Simulation summary

Th2PtP2 in P6_3/mmc / r2SCAN / cell volume per atom 22.2 Å^3/atom
NaRhPb2 in Cmcm / r2SCAN / cell volume per atom 23.7 Å^3/atom
orthorhombic rhodium silicide / r²SCAN+rVV10 / cell volume per atom 13.6 Å^3/atom [measured: RhSi (P21/c): volume 13.04 Å³/atom (diffraction)]
CuCdGaS3 in Cm / HSE06+D3 / cell volume per atom 20.1 Å^3/atom
Cu2ZnSiTeSe3 in P1 / r2SCAN / cell volume per atom 22.4 Å^3/atom
ScMn6Ge6 in P6/mmm / r2SCAN / cell volume per atom 14.2 Å^3/atom [measured: volume 14.33 Å³/atom (diffraction)]
TbNi12B6 in R-3m / r2SCAN / cell volume per atom 9.9 Å^3/atom [measured: TbNi12B6 (Cmc21): volume 10.18 Å³/atom (diffraction)]
MnPd6Zn5 in Cmmm / r2SCAN / cell volume per atom 14.1 Å^3/atom
Sn2Te3 in R-3m / optB86b-vdW / cell volume per atom 31.5 Å^3/atom
Pt6Si5 in P2_1/m / r2SCAN / cell volume per atom 15.3 Å^3/atom
MnHf8Te6 in Pmmn / r²SCAN+rVV10 / cell volume per atom 24.8 Å^3/atom
NbCoSn in F-43m / r2SCAN / cell volume per atom 17.4 Å^3/atom [measured: volume 17.57 Å³/atom (diffraction)]
AgCdInPo3 in Cm / r²SCAN+rVV10 / cell volume per atom 37.0 Å^3/atom
phase III sodium sulfate / r2SCAN / cell volume per atom 12.3 Å^3/atom [measured: volume 12.57 Å³/atom (diffraction)]
PtC8S4F12 in P21/c / r²SCAN+D4 / cell volume per atom 14.5 Å^3/atom [measured: volume 14.85 Å³/atom (150 K, diffraction)]
Ca2VO3 in P-3m1 / HSE06 / cell volume per atom 12.3 Å^3/atom
AuGaO2 in R-3m / r2SCAN / cell volume per atom 12.0 Å^3/atom
ZrRuZn4 in Cmcm / r2SCAN / cell volume per atom 15.6 Å^3/atom
alpha-PbO2-type zinc fluoride / r2SCAN / cell volume per atom 11.3 Å^3/atom [measured: ZnF2 (P42/mnm): volume 11.56 Å³/atom (diffraction)]
LiCuF2 in R-3m / r2SCAN / cell volume per atom 10.4 Å^3/atom
Cs2AgMnCl6 in I4/mmm / HSE06 / cell volume per atom 29.3 Å^3/atom
In2Te in P-3m1 / r2SCAN / cell volume per atom 31.1 Å^3/atom
magnesium oxide / SCAN / cell volume per atom 9.2 Å^3/atom [measured: volume 9.28 Å³/atom (77 K, diffraction)]
Sr2Rh5B4 in Fmmm / r2SCAN / cell volume per atom 14.3 Å^3/atom [measured: volume 14.64 Å³/atom (diffraction)]
HfPdH in P4/nmm / r2SCAN / cell volume per atom 12.7 Å^3/atom
NiZnAl4 in I4_1/amd / r2SCAN / cell volume per atom 16.0 Å^3/atom
SrMg2O3 in Immm / r2SCAN / cell volume per atom 12.2 Å^3/atom
CrVO3 in R3c / r²SCAN+U / cell volume per atom 9.9 Å^3/atom
CaMnC in P4/nmm / r²SCAN+rVV10 / cell volume per atom 16.2 Å^3/atom
C6H14N4 in P2_1/c / r²SCAN+rVV10 / cell volume per atom 7.5 Å^3/atom
Ba3RuO6 in R-3 / r2SCAN / cell volume per atom 18.1 Å^3/atom
elpasolite Cs2KInF6 in Fm-3m / r2SCAN / cell volume per atom 19.8 Å^3/atom